Calculated properties

PBEsol gives cubic MgPtNiIn in F$\bar{4}$3m (at 4 GPa) a volume of 15.0 Å³/atom.
r2SCAN predicts that tetragonal ordered Sc$_{0.5}$Ga$_{0.25}$Al$_{0.25}$N in I$\bar{4}$ (uniaxially strained by +3% along [110]) has a volume of 12.6 Å³/atom.
EAM (force field) predicts that tetragonal Pt$_{3}$Ni in P4/mmm has a volume of 13.9 Å³/atom.
PET-MAD-S 1.6 (machine-learned potential) predicts that trigonal ordered Zn$_{0.5}$Hg$_{0.5}$S$_{0.25}$Se$_{0.75}$ in P3m1 ((0001)-plane biaxial strain: +2.4%) has a volume of 26.0 Å³/atom.
r2SCAN predicts that rhombohedral BiAlO$_{3}$ in R$\bar{3}$c has a volume of 10.7 Å³/atom.
rev-vdW-DF2 gives monoclinic ordered Sc$_{2}$Se$_{0.5}$S$_{0.5}$Te$_{2}$ in Pm a volume of 27.6 Å³/atom.
r2SCAN gives tetragonal Co$_{3}$Sn$_{2}$Pd$_{2}$Ni in P$\bar{4}$m2 a volume of 14.4 Å³/atom.
rev-vdW-DF2 gives monoclinic HfZr$_{2}$S$_{6}$ in C2/m a volume of 22.2 Å³/atom.
r2SCAN predicts that tetragonal CoCuAl$_{3}$ in I4mm has a volume of 12.7 Å³/atom.
r2SCAN predicts that Ta3RhFe2Al3 in P-62m has a volume of 14.6 Å³/atom.
PBEsol predicts that triclinic ordered Zn$_{0.75}$Cd$_{0.25}$SnAs$_{1.5}$Sb$_{0.5}$ in P1 has a volume of 27.3 Å³/atom.
LDA gives orthorhombic Co$_{3}$Ga in Cmcm (NSP calculation) a volume of 10.4 Å³/atom.
vdW-DF-cx gives tetragonal carbon disulfide in P4$_{2}$/mnm a volume of 27.4 Å³/atom.
r2SCAN gives ZrPtNi3Pd in Cm (Cm order with 42% unlike pairs) a volume of 13.6 Å³/atom.
r2SCAN predicts that ZrCr2SiC4 in P3m1 has a volume of 11.5 Å³/atom.
r2SCAN predicts that cubic Ag$_{2}$HfSeO$_{6}$ in Fm$\bar{3}$m has a volume of 11.4 Å³/atom.
r²SCAN+D3(BJ)-ATM gives hexagonal Ti$_{2}$VRuN$_{4}$ in P$\bar{6}$m2 a volume of 9.4 Å³/atom.
Experimentally, Ba2YNbO6 (Fm-3m) has a volume of 14.99 Å³/atom (diffraction). PBEsol predicts that cubic BYNO in Fm$\bar{3}$m has a volume of 14.8 Å³/atom.
PBEsol predicts that rhombohedral Hf$_{4}$Mo in R$\bar{3}$m has a volume of 20.0 Å³/atom.
PBEsol+SOC predicts that ScPt5Sb in P4/mmm has a volume of 17.0 Å³/atom.
HSE06 gives rhombohedral ordered Ga$_{0.375}$Al$_{0.625}$P$_{0.875}$As$_{0.125}$ in R3m ((0001)-plane biaxial strain: +1.5%) a volume of 21.2 Å³/atom.
r2SCAN predicts that V2WN3 in P3 (+2% biaxial strain in the (0001) plane) has a volume of 10.1 Å³/atom.
HISS gives monoclinic ordered La$_{4}$PtSeTe$_{0.5}$S$_{1.5}$ in C2/m a volume of 28.0 Å³/atom.
WC predicts that RuCuAl2 in P4/mmm has a volume of 13.2 Å³/atom.